Computed values

compound; space group; system; method; result; measured
CdCu₂HgS₄; P3m1, trigonal; -; PET-OMat-S (machine-learned potential); "shear modulus (Hill average) 14.93 GPa; Young's modulus (Hill average) 41.43 GPa; elastic constant C11 79.47 GPa; elastic constant C12 49.98 GPa; elastic constant C13 45.89 GPa; elastic constant C33 117.4 GPa"; -
GeSn; Imm2, orthorhombic; -1% biaxial strain in the (010) plane; r²SCAN; "energy relative to the unstrained cell 2.009 meV/atom; mean in-plane stress, positive in tension -1.127 GPa"; -
NbO₄Ti; P4/mmm, tetragonal; +1.6% uniaxial strain along [001]; PBEsol; "lattice constant a 3.435 Å; lattice constant c 4.948 Å; density 5.823 g/cm³; mean distance to the nearest neighbour 2.116 Å; shortest distance from Nb to its first shell of neighbours 2.118 Å; longest distance from Nb to its first shell of neighbours 2.118 Å"; -
O₄SiTi; F4̄3m, cubic; on the lattice of ZrSiO4; GW (G0W0@LDA); calculated band gap 6.2 eV; -
SnF2; Fm-3m; -; MACE-MPA-0 (machine-learned potential); volume 17 Å³ per atom; SnF2 (P212121): volume 18.11 Å³/atom (diffraction)
CNb; P6₃/mmc, hexagonal; at 10 GPa; r²SCAN; density of states within about 0.2 eV of the Fermi level 0.432 states/eV per atom; -
MoNW; R3m, rhombohedral; at 1.5 GPa; PBEsol; "density of states within about 0.2 eV of the Fermi level 0.545 states/eV per atom; mean Fermi velocity 4.067 10⁵ m/s"; -
AuAg2In; Fm-3m; at 6 GPa; PBE+D3(BJ); "density of states within about 0.2 eV of the Fermi level 0.263 states/eV per atom; mean Fermi velocity 13.46 10⁵ m/s"; -